DFT results

With RPBE, we obtain for cubic LaOs4Sb12 (Im-3) a volume per atom of 25.1 Å^3/atom.
With DFT (LDA), we obtain for KGaSnSe4 (I222) a volume per atom of 28.3 Å^3/atom.
Calculations on L21 Ru2TiSn with vdW-DF3-opt2 yield a volume per atom of 15.3 Å^3/atom.
Experiment gives Gd3Ga5O12 (Ia-3d) a volume of 11.87 Å³/atom (diffraction). With optB88-vdW, we obtain for Gd3Ga5O12 garnet a volume per atom of 12.1 Å^3/atom.